Within DFT (r2SCAN), half-Heusler GdPdBi (remark: in its own antiferromagnetic order) is found to have a magnetic moment of 0.00 μB/atom.
rutile chromium(IV) oxide was studied in r2SCAN+D4, where its unit-cell edge length a equals 4.390 Å and its unit-cell parameter c equals 2.907 Å. As measured, CrO2 (P42/mnm) has a = 4.42, c = 2.92 Å (rutile).
Fe2MnGa (space group Fm-3m) was studied in BEEF-vdW, where its unit-cell edge length a equals 5.825 Å.
dilithium hexafluorozirconate (space group No. 162) was studied in r2SCAN0 (remark: the highest polar mode's), where its Γ-point TO mode frequency equals 505 cm⁻¹.
Within DFT (r2SCAN), CeRhAs (space group No. 62) (remark: in its own antiferromagnetic order) is found to have a magnetic moment of 0.00 μB/atom.
Within B3LYP, A15 Nb3Ir is found to have a magnetic moment of 0.00 μB/atom.
Mg2Si (space group Fm-3m) was studied in hybrid DFT (HSE06), where its calculated energy gap equals 0.56 eV. In the lab, it shows a band gap of 0.77 eV (extrapolated to 0 K).
Within DFT (PBE), orthorhombic GeS (space group Pnma) (remark: of the electrons alone, at long wavelengths) is found to have a refractive index of 3.35 and a birefringence Δn of 0.103. Experiment gives it a refractive index of 3.267 (at 589 nm).
CeCu2Si2 (space group I4/mmm) was studied in revPBE, where its compression modulus equals 107 GPa. When CeCu2Si2 (I4/mmm) is measured, the bulk modulus is 125 GPa.
rock-salt uranium(II) oxide was studied in PBE+D3, where its ΔE_f equals -2.22 eV per atom.
Within OFR2, D022 VPt3 is found to have a unit-cell edge length a of 3.842 Å and a unit-cell parameter c of 7.862 Å. Measurements on it find a = 3.86 Å (TiAl3 type (DO22)).
Within HSEsol, rock-salt lead monotelluride (space group No. 225) is found to have an ε_inf of 23.9. Experimentally, it has an electronic permittivity of 32.8.
pyrochlore Sn2Ta2O7 was studied in DFT (PBEsol), where its calculated energy gap equals 1.47 eV.
cubic gallium monophosphide (geometry: r2SCAN) was studied in G₀W₀@r2SCAN, plus r2SCAN's shift by spin-orbit coupling, where its calculated energy gap equals 2.39 eV. Experiment gives it a band gap of 2.26 eV (zinc blende, indirect).
α-indium monochloride (space group No. 198) was studied in DFT (LDA), where its atomic volume equals 25.8 Å³/atom. Measurements on it find a volume of 29.56 Å³/atom (diffraction).
tetragonal thallium indium telluride (space group No. 140) (structure relaxed with r2SCAN+rVV10) was studied in r2SCAN+rVV10 with independent particles and HSE06's gap, where absorption reaches 1 per μm (remark: by direct transitions alone, 0.62 eV above the indirect gap), where its calculated optical bandgap equals 1.55 eV. Experiment gives TlInTe2 (I4/mcm) a band gap of 0.86 eV (indirect).